We ran GGA-PBE on orthorhombic SnGeS4 (space group #65) and found that its calculated density is 3.941 g/cm^3, its mean NN distance is 2.459 Å, its cell parameter a is 8.571 Å, its unit-cell parameter b is 8.579 Å, its unit cell dimension c is 3.662 Å and its mean distance d_avg of the 3 nearest atoms from the S site is 2.522 Å. We ran BLYP on rhombohedral Zr3N (space group #167) (-2.25% (0001) biaxial strain) and found that its mean atomic volume is 18.5 Å^3/atom. We ran SevenNet-0 (machine-learned potential) on tetragonal Al4Ni3Pt (space group #123) (-1.5% uniaxial deformation along [110]) and found that its E_strain is 0.883 meV atom⁻¹ and its tension-positive uniaxial stress is -1.503 GPa. We ran GFN1-xTB (tight binding) on monoclinic GeSi2N4 (space group #6) (+0.75% (100) biaxial strain) (remark: doubtful) and found that its electron band mass is 0.83 m_e. We ran GGA-PBE on orthorhombic Au2Rb2I3Cl3 (space group #42) and found that its mean atomic volume is 37.8 Å^3/atom. When Ba2ZrTiO6 (space group P4/mmm) is calculated with PBE0, the calculated minimum direct energy gap is 4.462 eV. When an isolated sheet of Bi2SeTe2 is calculated with PET-OMAD-S (machine-learned potential), the mean in-plane stiffness (2D Young's modulus) is 47.18 N/m. We ran SevenNet-l3i5 (machine-learned potential) on tetragonal Gd2O3 (space group #115) and found that its mean atomic volume is 16.6 Å^3/atom. Measurements on Gd2O3 (Ia-3) find a volume of 15.80 Å³/atom (293 K, diffraction). When AlSb (space group F-43m) (on the lattice of GaSb) is calculated with GGA-PBE, the compression modulus is 50 GPa. When unstrained AlSb (zincblende, F-43m) is measured, the bulk modulus is 58.2 GPa. We ran GLLB-SC on α-quartz SiO2 (space group P3221) (+2% biaxial strain in the (0001) plane, other dimensions held) and found that its calculated band gap is 9.72 eV. As measured, unstrained SiO2 (quartz, P3121) has a band gap of 9.0 eV (approximate). We ran optB88-vdW on rhombohedral BiScSe2Te (space group #160) and found that its calculated minimum direct energy gap is 0.808 eV. When GeBiGa3Te7 (space group P3m1) (+1.5% biaxial strain in the (0001) plane, other dimensions held) is calculated with r2SCAN+rVV10 (remark: doubtful: the average over energy may be far from the value at the Fermi level itself, and can even change the other way), the density of electronic states g(E) within roughly 0.4 eV on either side of the Fermi level is 0.289 states/eV per atom. When orthorhombic Sn3HfO8 (space group #47) (at 6 GPa) is calculated with r²SCAN, the calculated band gap is 1.71 eV. We ran GW (G₀W₀@PBE) on trigonal AlIn2As3 (space group #156) (-1% uniaxial deformation along [1-100]) and found that its calculated band gap is 0.80 eV. When cubic TiPb2SiO6 (space group #225) is calculated with LDA (remark: doubtful: it includes the strain energy of another functional's geometry), the E_form is -2.45 eV per atom. When tetragonal Cu2AuAsS4 (space group #111) is calculated with GGA-PBEsol, the cell parameter a is 5.404 Å, the unit cell dimension c is 5.246 Å, the calculated density is 5.715 g/cm^3 and the mean NN distance is 2.293 Å. When YLuSi2O7 (space group C2/m) (-1.5% biaxial strain in the (100) plane) is calculated with GGA-PBEsol, the mean atomic volume is 12.6 Å^3/atom. When Fe3Co4 (space group R-3m) (+1.6% uniaxial strain along [11-20]) is calculated with SevenNet-0 (machine-learned potential), the E_strain is 1.326 meV atom⁻¹ and the tension-positive uniaxial stress is 2.399 GPa. When wurtzite CdS (space group #186) is calculated with PBE+D3(BJ), the mean atomic volume is 25.3 Å^3/atom. As measured, CdS (P63mc) has a volume of 25.12 Å³/atom (diffraction). When cubic V2CuS4 (space group #227) (-1% (110) biaxial strain) is calculated with GGA-PBEsol, the spin polarization P close to the Fermi level is 58.15 %, the maximum spin magnetic moment on a single atom is 1.348 Bohr magnetons, the E_strain is 0.429 meV atom⁻¹ and the mean in-plane stress σ∥ (positive = tensile) is -0.539 GPa. When tetragonal HgPb2F6 (space group #139) is calculated with SevenNet-0 (machine-learned potential), the softest optical mode frequency at q = 0 (negative if unstable) is -100.9 cm^-1. We ran PET-OMAD-S (machine-learned potential) on CsCl-type CsI ((110)-plane biaxial strain: -3.6%, cell clamped out of plane) and found that its E_strain is 12.28 meV atom⁻¹ and its mean in-plane stress σ∥ (positive = tensile) is -1.331 GPa. We ran SCAN on trigonal Cu3NiPt (space group #156) (remark: doubtful) and found that its density of electronic states g(E) within roughly 0.2 eV on either side of the Fermi level is 0.770 states/eV per atom. We ran GGA-PBE on monoclinic WGeSiO6 (space group #3) (-2% (001) biaxial strain) and found that its mean atomic volume is 16.0 Å^3/atom. We ran SCAN on tetragonal NbZrSr2O6 (space group #87) (remark: doubtful: it includes the strain energy of another functional's geometry) and found that its E_form is -3.40 eV per atom. We ran GGA-PBEsol on monoclinic InB7P5As3 (space group #8) and found that its density of electronic states g(E) within roughly 0.4 eV on either side of the Fermi level is 0.060 states/eV per atom. We ran GGA-PBEsol on tetragonal CuNa3O3 (space group #136) (+0.75% (110) biaxial strain) and found that its out-of-plane strain normal to (110) is -0.407 %. When Ba2LaTaO6 (space group C2/m) is calculated with GGA-PBEsol, the calculated density is 7.237 g/cm^3, the mean NN distance is 2.169 Å, the cell parameter a is 10.45 Å, the unit-cell parameter b is 6.045 Å, the unit cell dimension c is 6.131 Å and the β angle of the conventional unit cell is 125.1 deg. We ran PET-OMat-S (machine-learned potential) on α-MnSe (space group #225) (remark: not the ground state; without LO-TO splitting) and found that its highest Γ-point phonon frequency is 141 cm^-1. When trigonal Ge5Si3 (space group #156) is calculated with GGA-PBE, the softest optical mode frequency at q = 0 (negative if unstable) is 56.41 cm^-1. When orthorhombic TiSi2O6 (space group #21) (-1.5% (001) biaxial strain) is calculated with r²SCAN, the mean atomic volume is 15.4 Å^3/atom. We ran GGA-PBE on CaCdPCl (space group Pmm2) and found that its mean atomic volume is 24.3 Å^3/atom.